barium gadolinium scandium oxide (Ba16GdSc15O40) (space group Pm, #6) (pH: 7) was studied in a Pourbaix diagram (r²SCAN, with tabulated energies of ions and oxides), where its energy above the Pourbaix hull at pH = 7 and E = 1.23 V equals 0.50 eV atom⁻¹, its proportion of atoms other than O and H forming aqueous or gaseous species at 1.23 V and pH 7 equals 53 % and its volume of oxygen-bearing solid decomposition products relative to the original volume at 1.23 V and pH 7 equals 0.4.